First-principles data

- BaZnO2 in P3121: rigid-ion Morse (force field) volume 17.1 Å³/atom; vs experimental value: volume 16.84 Å³/atom (diffraction)
- TiGe2 (titanium digermanide) in P6_222, hexagonal: SevenNet-l3i5 (machine-learned potential) lowest optical phonon at the zone centre (negative if imaginary) 99.27 cm⁻¹
- V-Pt-Al compound VPtAl2 in P4/mmm, tetragonal: SCAN volume 13.9 Å³/atom
- Mo-Au-Zn compound MoAuZn in P4mm, tetragonal: HISS+SOC volume 15.4 Å³/atom
- In-Sc-Zr compound In2Sc2Zr in I4/mmm, tetragonal: HSE06 calculated band gap 0.00 eV
- Ti-Al-Rh compound Ti2AlRh in P4/mmm, tetragonal: r2SCAN density 6.204 g/cm³, mean distance to the nearest neighbour 2.705 Å, lattice constant a 3.826 Å, lattice constant c 4.126 Å, mean distance from the Rh site to its 12 nearest neighbours 2.777 Å
- Al2InNAs2 in Immm, orthorhombic: PBEsol+SOC (remark: doubtful: it includes the strain energy of another functional's geometry) energy of formation -0.17 eV/atom
- barium copper oxide Ba2Cu2O3 in C2/m, monoclinic: r2SCAN mean electron mass 0.93 m_e
- MgYAu2Ga2 in P-3m1: HSE06 calculated band gap 0.00 eV
- iron nickel telluride FeNi2Te4 in C2/m, monoclinic, at a pressure of 2.5 GPa: PBEsol volume 18.7 Å³/atom
- Ta-Ir-Cu-Au compound Ta3Ir6Cu2Au in Immm, orthorhombic: r2SCAN mean distance from Au to its 12 nearest neighbours 2.802 Å
- CdHg2Zn2Te5 in I-4m2: r2SCAN mean electron mass 0.05 m_e
- Ir-Cu-Al compound Ir2CuAl4 in R-3m, rhombohedral, shear strain of +2.25% between the [1-100] and [11-20] directions: vdW-DF3-opt2 density of states within about 0.2 eV of the Fermi level 0.266 states/eV per atom
- ordered In0.8Al0.2P0.8Sb0.2 in Imm2, orthorhombic: PBEsol (remark: doubtful: the gap is so narrow that the bands may be inverted) mean electron mass 0.05 m_e
- chalcopyrite zinc germanium arsenide, +1.2% (001) biaxial strain: r2SCAN lowest optical phonon at the zone centre (negative if imaginary) 75.28 cm⁻¹
- AlGaInBAs4 in I-4, tetragonal: PET-OMAD-S (machine-learned potential) shear modulus (Hill average) 39.08 GPa, Young's modulus (Hill average) 99.73 GPa, elastic constant C11 112.1 GPa, elastic constant C12 56.77 GPa, elastic constant C13 55.77 GPa, elastic constant C33 107.4 GPa